DFT results

- ε-VO(PO4) (Cc): HSE06 calculated least direct gap 3.34 eV
- Cs2Sr(TeO3)2 (R-3m): HSE06 calculated least direct gap 4.94 eV
- InAlSiS4 (Fdd2): HSE06 calculated least direct gap 2.94 eV
- PdTi3S6 (P31m): HSE06 calculated least direct gap 0.89 eV
- Li4SrSb2 (R-3m): HSE06 calculated least direct gap 2.09 eV
- Rb2SnBi2 (Ibam): HSE06 calculated least direct gap 0.93 eV
- rutile MgF2 (P42/mnm): HSE06 calculated least direct gap 9.54 eV [lab value: band gap = 12.4 eV (reflectance)]
- K2W4O13 (P6): HSE06 calculated least direct gap 4.06 eV